formula	symmetry	case	theory	remark	result	experimental value
ScRhCu2	P4/mmm	-	HSE	doubtful	mean Fermi velocity 5.812 10⁵ m/s	-
Mo1 Pd3	R3̄m	-	r²SCAN	-	lattice constant a 2.765 Å; lattice constant c 27.17 Å; density 11.50 g/cm³; mean distance to the nearest neighbour 2.738 Å	-
Ge2 V1	I4/mmm	+3.6% shear strain between [001] and [110]	GGA-PBEsol	-	density of states within about 0.2 eV of the Fermi level 0.428 states/eV per atom; mean Fermi velocity 4.792 10⁵ m/s; energy relative to the unstrained cell 8.996 meV/atom; shear stress 5.564 GPa	-
Au1 Ti2 V1	P4/mmm	-	GGA-PBEsol	-	formation energy -0.3 eV per atom	-
half-Heusler TiPtGe	-	-0.8% biaxial strain in the (001) plane	GGA-PBEsol	-	computed band gap 0.9 eV	-
BSb	F-43m	-	WC	-	volume 18 Å³ per atom	-
ordered Si₀.₆₂₅Ge₀.₃₇₅	Cm	-	RPA@r2SCAN	-	energy of mixing from Si and Ge in the P63/mmc structure 1.487 meV/atom	-
Br3 Hg1	C2	-	GGA-PBEsol	doubtful	lattice constant b 6.260 Å; lattice constant c 9.016 Å; β of the conventional cell 122.9 °	-
MgZn5S2Se4	Cm	-1.5% uniaxial strain along [001]	r²SCAN	-	lattice constant a 20.69 Å; lattice constant b 3.987 Å; lattice constant c 6.418 Å; density 4.588 g/cm³; mean distance to the nearest neighbour 2.395 Å; shortest distance from Se to its first shell of neighbours 2.434 Å	-
BeZn3S2Se2	Amm2	-	GLLB-SC	-	hole mass (harmonic mean over directions) 0.407 m_e	-
h-BN	-	at 6 GPa	DD-RSH-CAM	-	computed smallest direct gap 6.703 eV	BN (hexagonal (h-BN), P63/mmc): smallest direct gap 6.4 eV (film, 300 K, photocurrent spectroscopy)
Al1 Ir1 Li1 Ta1	F4̄3m	-	LDA	-	hole mass (harmonic mean over directions) 0.249 m_e; shear modulus (Hill average) 109.0 GPa; Young's modulus (Hill average) 276.6 GPa; elastic constant C11 290.6 GPa; elastic constant C12 154.8 GPa	-
Al1 Fe1 Ni1 Ta1	I4̄m2	-	HISS	-	computed band gap 0.0 eV	-
chalcopyrite CdGeP₂	-	-3% biaxial strain in the (110) plane, other dimensions held	MACE-MPA-0 (machine-learned potential)	without LO-TO splitting	highest zone-center phonon 372 cm⁻¹	-
In3 N1 P1 Sb1	P3m1	-	HSE	-	density of states within about 0.2 eV of the Fermi level 0.118 states/eV per atom	-
As2 Cd2 O7	C2/c	-	HSE	doubtful	volume 14 Å³ per atom	As2 Cd2 O7 (C2/m): volume 13.55 Å³/atom (293 K, diffraction)
ZrRhNiCu	Pmmm	+4.5% uniaxial strain along [001], other dimensions held	rSCAN	-	density of states within about 0.2 eV of the Fermi level 0.230 states/eV per atom; mean Fermi velocity 3.600 10⁵ m/s	-
HfO2	P42/nmc	-1% uniaxial strain along [110]	r²SCAN	-	long-wavelength refractive index (mean over directions) 2.174	unstrained HfO2 (phase not stated): refractive index 1.95 (infrared)
Al3 Ir2 La1	P6/mmm	-	LDA	-	volume 17 Å³ per atom	-
CsLaSSe	R3m	-	HSE	-	formation energy -2.0 eV per atom	-
Au5 Cr2 Rh1	I4/mmm	-	r2SCAN+rVV10	-	magnetic moment 1.0 μB per atom	-
Ca2Au	Cmce	-1% uniaxial strain along [100]	GGA-PBEsol	-	volume 33 Å³ per atom	-
La2 O1 Te2	Ibam	-	GGA-PBEsol	-	volume 27 Å³ per atom	-
Hf1 S3 Se5 V3	Pm	on the lattice of HfPt3S3Se5	LDA	-	magnetic moment 0.3 μB per atom	-